Simulation summary

Compound	Space group	System	Method	Remark	Result	experimental value
CoPdAu2Sn4	C2/m	-	MACE-MPA-0 (machine-learned potential)	without LO-TO splitting	maximum zone-center phonon frequency (no LO-TO splitting) 201 cm⁻¹	-
La-Sc-Zn compound LaScZn2	P4/mmm, #123	(110) facet, 7.3 Å slab	HSE12s	doubtful: it includes the strain energy of another functional's geometry	surface energy 0.99 J m⁻²	-
Ag2Zn3Al2	C2/m	neutral Zn-on-Ag antisite, 28-atom cell	r2SCAN meta-GGA	-	near-Fermi-level density of states (DOS, window half-width ≈ 0.4 eV) 0.303 states/eV per atom	-
La3AgO6 (lanthanum silver oxide)	P2/m, #10	Ra dopant on a La site (Ra_La) (6-fold site), substitution level 1/12	r2SCAN meta-GGA	-	a 3.993 Å; cell length b 5.785 Å; c-axis lattice parameter 7.051 Å; mean distance between the dopant and its 6 nearest neighbours 2.639 Å; change in cell volume per atom 2.284 %	-
Ta-V-Co compound Ta2V3Co	R-3m, #166	-	r²SCAN+rVV10	-	near-Fermi-level density of states (DOS, window half-width ≈ 0.4 eV) 1.025 states/eV per atom	-
Zr6NbMoC8 (zirconium niobium molybdenum carbide)	C2/m, #12	S dopant on a C site (S_C) (site 2 of 4), substitution level 1/24	r2SCAN meta-GGA	doubtful: the cell's symmetry or starting geometry may have kept it from a lower structure	substitutional energy -1.02 eV	-
InGaSSe	Pmn21, #31	-	SCAN	doubtful: it includes the strain energy of another functional's geometry	heat of formation -0.57 eV atom⁻¹	-
Ta-Mn-Ru compound Ta3MnRu2	P4/mmm, #123	-	r2SCAN meta-GGA	-	heat of formation -0.29 eV atom⁻¹	-
InAlAsSb	P-4m2	neutral Sb-on-Al antisite, 32-atom cell	r2SCAN meta-GGA	doubtful	total spin magnetic moment of the cell 0.222 Bohr magnetons; maximum local spin moment 0.038 Bohr magnetons	-
Ta-Co-Ni compound TaCo2Ni	I-4m2, #119	(100) facet, 9.0 Å slab	DFT (PBEsol)	-	surface energy 3.17 J m⁻²	-
URuB4 (uranium ruthenium boride)	Cmmm, #65	(010) facet, 9.3 Å slab	DFT (PBEsol)	-	workfunction 3.21 eV	-
Pt-Co-Cu-Al compound PtCo2Cu2Al5	C2/m, #12	-	r2SCAN meta-GGA	-	a 11.95 Å; cell length b 4.000 Å; c-axis lattice parameter 6.664 Å; D_calc 7.082 g/cm^3; mean nearest-neighbour (NN) spacing 2.435 Å; β (conventional cell) 122.2 degrees	-
Y6AsSe5	C2/m, #12	-	DFT (PBEsol)	-	elastic-constant Debye temperature TD 301.4 K	-
NaFeGe2O6	C2/c, #15	(110) facet, 13.1 Å slab	HSE06 hybrid DFT	not the ground state	valence band maximum below the vacuum level 8.05 eV	-
Ge2SSe	P21/c	-	DFT-LDA	-	theoretical band gap 0.80 eV	Ge2SSe (alloy, Pnma): band gap = 1.38 eV (polarised absorption and photoreflectance)
V-Ir-Au compound V6IrAu	Pm-3, #200	-	HSE06 hybrid DFT	-	near-Fermi-level density of states (DOS, window half-width ≈ 0.4 eV) 0.794 states/eV per atom	-